With DFT-PBEsol, we obtain for orthorhombic Ag2O3 [Fdd2, #43] (biaxial ε∥ = -1%, (100) plane) a volume per atom of 12.2 Å³/atom. Experimentally, unstrained Ag2O3 (Fdd2) has a volume of 12.36 Å³/atom (diffraction).
Calculations on rhombohedral Ag2ZrCl6 [R-3, #148] with vdW-DF3-opt1 yield a volume per atom of 23.5 Å³/atom.
Calculations on Cs2K2ZnP2 [R-3m] (-0.75% biaxial strain in the (11-20) plane) with PET-MAD-S 1.6 (machine-learned potential) yield a volume per atom of 38.1 Å³/atom.
Calculations on monoclinic SiAs [C2/m] with DFT (LDA) yield a volume per atom of 21.3 Å³/atom.
Calculations on orthorhombic AlO [Immm, #71] with MACE-MPA-0 (machine-learned potential) yield a volume per atom of 12.5 Å³/atom.
Calculations on Ta2C [Pnnm] with DFT-r2SCAN yield a volume per atom of 13.8 Å³/atom. Experiment gives Ta2C (P-3m1) a volume of 13.77 Å³/atom (293 K, diffraction).
With SOGGA11, we obtain for CaSnTe2 [P4/mmm] a volume per atom of 31.6 Å³/atom.
With DFT-PBEsol, we obtain for rhombohedral NiB4 [R-3m, #166] (biaxial ε∥ = -1%, (0001) plane) a volume per atom of 7.1 Å³/atom.
Calculations on cubic CuSi2 [Fm-3m, #225] with SCAN yield a volume per atom of 14.7 Å³/atom.
With r²SCAN+D3(BJ)-ATM, we obtain for Hg4SeS3 [Amm2] a volume per atom of 27.9 Å³/atom.
Calculations on monoclinic ordered Hf0.5Ti0.5Se2 [P21, #4] with DFT-r2SCAN yield a volume per atom of 22.2 Å³/atom.
With DFT-r2SCAN, we obtain for rhombohedral Zr2VTa [R-3m, #166] (remark: not the ground state) a volume per atom of 19.7 Å³/atom.
Calculations on cubic Ti3Pd [Pm-3n, #223] with EAM (force field) yield a volume per atom of 17.6 Å³/atom.
Calculations on tetragonal Ag4Zn2Al [I4/mmm, #139] with DFT-r2SCAN yield a volume per atom of 17.2 Å³/atom.
With DFT (LDA), we obtain for rhombohedral NiCoO2 [R-3m, #166] (biaxial ε∥ = +3.6%, (0001) plane) a volume per atom of 9.5 Å³/atom.
With DFT (LDA), we obtain for Zn5S2Se2Te [R3m] a volume per atom of 21.6 Å³/atom.